{"compound": "trigonal ordered Cd₀.₇₅Zn₀.₂₅S", "space_group": "#156", "method": "GGA-PBE", "volume [Å³ per atom]": 25}
{"compound": "rock-salt yttrium nitride", "method": "GGA-PBEsol", "volume [Å³ per atom]": 14, "experiment": "volume 14.50 Å³/atom (diffraction)"}
{"compound": "Ruddlesden–Popper Li₂SrNb₂O₇", "space_group": "#139", "system": "(001)-plane biaxial strain: -1.5%", "method": "GGA-PBEsol", "volume [Å³ per atom]": 12, "experiment": "unstrained Li2SrNb2O7 (I4/mmm): volume 11.76 Å³/atom (diffraction)"}
{"compound": "B3 beryllium sulfide", "system": "+0.75% strain applied along the [001] axis", "method": "LDA", "volume [Å³ per atom]": 14}
{"compound": "rhombohedral PbSi₅C₄Ge₂", "space_group": "#146", "method": "r²SCAN", "volume [Å³ per atom]": 15}
{"compound": "CaFeOS", "space_group": "Cmc21", "system": "at 8 GPa", "method": "revTPSS", "volume [Å³ per atom]": 15, "experiment": "CaFeOS (P63mc) at ambient pressure: volume 17.29 Å³/atom (293 K, diffraction)"}
{"compound": "CsLiSnN2", "space_group": "P-4m2", "system": "+0.5% biaxial strain in the (001) plane", "method": "PBEsol+D3(BJ)", "volume [Å³ per atom]": 19}
{"compound": "monoclinic SnGeSb₄Te₈", "space_group": "#8", "method": "PBE+D3(BJ)", "volume [Å³ per atom]": 31}
{"compound": "monoclinic Mn₂NiTeO₆", "space_group": "#14", "method": "PBE+U", "volume [Å³ per atom]": 11}
{"compound": "rhombohedral ordered CdS₀.₆Se₀.₄", "space_group": "#160", "system": "(0001)-plane biaxial strain: +3%", "method": "LDA", "volume [Å³ per atom]": 26}
{"compound": "rhombohedral perovskite cesium germanium iodide", "method": "LDA", "volume [Å³ per atom]": 39, "experiment": "volume 42.79 Å³/atom (293 K, diffraction)"}
{"compound": "zinc-blende copper(I) iodide", "method": "LDA", "volume [Å³ per atom]": 26, "experiment": "volume 27.74 Å³/atom (diffraction)"}
{"compound": "monoclinic HfZrN₂O", "space_group": "#8", "system": "(010)-plane biaxial strain: +4.5%", "method": "GGA-PBEsol", "volume [Å³ per atom]": 13}
{"compound": "tetragonal niobium phosphide", "space_group": "#109", "method": "LDA", "volume [Å³ per atom]": 15}
{"compound": "orthorhombic sodium hydroxide", "system": "(001)-plane biaxial strain: +4.5%", "method": "GGA-PBEsol", "volume [Å³ per atom]": 11, "experiment": "unstrained NaOH (P21/m): volume 10.98 Å³/atom (diffraction)"}
{"compound": "Mg2ZnO3", "space_group": "P3m1", "system": "-0.8% biaxial strain in the (0001) plane", "method": "PET-OMat-S (machine-learned potential)", "volume [Å³ per atom]": 12}
{"compound": "trigonal In₂AlBi₃", "space_group": "#156", "method": "MACE-MPA-0 (machine-learned potential)", "volume [Å³ per atom]": 37}
{"compound": "Fe", "space_group": "Im-3m", "system": "started as Fmmm", "method": "GGA-PBEsol", "volume [Å³ per atom]": 11, "experiment": "volume 11.78 Å³/atom (298 K, diffraction)"}
{"compound": "orthorhombic ordered Ta₀.₅Nb₀.₅N", "space_group": "#25", "system": "under 3 GPa pressure", "method": "GGA-PBEsol", "volume [Å³ per atom]": 11}
{"compound": "Zn4SSe2Te", "space_group": "I-4", "method": "GGA-PBE", "volume [Å³ per atom]": 24}
{"compound": "ST12 germanium", "method": "GGA-PBE", "volume [Å³ per atom]": 22, "experiment": "volume 20.45 Å³/atom (diffraction)"}
{"compound": "3C-silicon carbide", "method": "vdW-DF-C09", "volume [Å³ per atom]": 11, "experiment": "volume 10.35 Å³/atom (diffraction)"}
{"compound": "trigonal B₂NP", "space_group": "#156", "system": "+3% strain applied along the [0001] axis", "method": "GGA-PBEsol", "volume [Å³ per atom]": 9}
{"compound": "monoclinic CoNi₃Si₄", "space_group": "#6", "system": "+2% strain applied along the [010] axis", "method": "GFN1-xTB (tight binding)", "remark": "doubtful: it relaxed to a cell whose proportions differ from the given one's by over 8%", "volume [Å³ per atom]": 13}